Calculated properties

Formula & Space group & Method & Calculated band gap [eV] & lab value \\
\hline
Nb$_{3}$V$_{3}$RhGa & No. 146 & LDA & 0.00 & - \\
Ni$_{3}$ZnAg$_{2}$Cu$_{9}$ & No. 8 & HSE06 & 0.00 & - \\
diindium trisulfide & No. 167 & DD-RSH-CAM & 1.47 & In2S3 (beta, tetragonal, I41/amd): band gap = 2.0 eV (single crystal, optical absorption) \\
Fr$_{4}$NaAg$_{3}$S$_{4}$ & No. 12 & TASK & 3.29 & - \\